First-principles data

Within PBE, rhombohedral dititanium nitride (Ti2N) (space group R-3m, No. 166) is found to have an average DOS within approximately ±0.2 eV of the Fermi level of 0.794 states/eV per atom and an average electron speed at the Fermi level of 3.066 10⁵ m/s. A neutral S vacancy defect (site 1 of 3) in trigonal ordered WS1.5Se0.5 (space group P3m1, No. 156) (cell size N_atoms = 24) was studied in HSE06@PBE, where its calculated largest spacing between adjacent energy levels near the Fermi level equals 0.779 eV and its calculated energy separation between the highest filled and lowest empty states equals 0.779 eV. Within PBE, a neutral H vacancy (site 2 of 3) in Ti4H5 (space group P-42m) (36-atom cell) is found to have an average DOS within approximately ±0.4 eV of the Fermi level of 0.560 states/eV per atom. Within PBE+D3(BJ), a neutral Se vacancy defect (site 1 of 3) in trigonal ordered MoS0.5Se1.5 (space group P3m1, No. 156) (cell size N_atoms = 24) is found to have a mean outward NN displacement Δr around the defect of -0.034 Å and a maximum change in position of a host atom of 0.045 Å. Within PBEsol, C substituting for S in rhombohedral ordered PbTe0.5S0.5 (space group R-3m, No. 166) (-1.5% biaxial strain in the (0001) plane (cubic {111}), 1 in 7 substituted) is found to have a calculated largest spacing between adjacent energy levels near the Fermi level of 0.289 eV and a calculated energy separation between the highest filled and lowest empty states of 0.000 eV. Within PBE0@PBE, rhombohedral sodium yttrium sulfide (NaYS2) (space group R-3m, No. 166) is found to have a calculated band gap E_g of 4.11 eV. As measured, NaYS2 (R-3m) has a band gap of 4.01 eV (doped, band edge in photoluminescence excitation). trigonal Pb6S5Se (space group P-3m1, No. 164) was studied in PBEsol, where its elastic stiffness c33 equals 84.62 GPa, its elastic stiffness c44 equals 50.20 GPa, its VRH Poisson's ratio equals 0.267, its polycrystalline longitudinal sound velocity equals 3.605 km s⁻¹, its transverse elastic wave velocity in the polycrystal equals 2.033 km s⁻¹ and its Debye temperature from elastic wave velocities equals 226.9 K. a rhombohedral ordered GaP0.2As0.8(11-20) slab (space group R3m, No. 160) (4.0 Å thick film) was studied in PBE, where its ionization potential equals 5.29 eV. BaGeO3 (space group P63/mmc) was studied in PBEsol (remark: doubtful), where its average distance from each atom to its closest neighbor equals 2.113 Å. diamond cubic elemental silicon was studied in PBE, where its polycrystalline longitudinal sound velocity equals 8.645 km s⁻¹, its transverse elastic wave velocity in the polycrystal equals 5.221 km s⁻¹ and its Debye temperature from elastic wave velocities equals 625.4 K. Experiment gives it a longitudinal speed of sound of 8430 m/s, a transverse speed of sound of 5.35 km/s (298 K, isotropic average from elastic moduli) and a Debye temperature of 645 K (single crystal, 280 K). Within LDA, a rhombohedral Cd2Zn3S4Se(11-20) slab (space group R3m, No. 160) (8.0 Å thick film) (remark: doubtful: it includes the strain energy of another functional's geometry) is found to have a surface formation energy of 0.54 J m⁻². Within LDA, neutral Bi on the Ag site in rhombohedral BiAgSeTe (space group R3m, No. 160) (28-atom host supercell, chemical potentials taken from the elemental phases) is found to have a formation energy of 0.64 eV.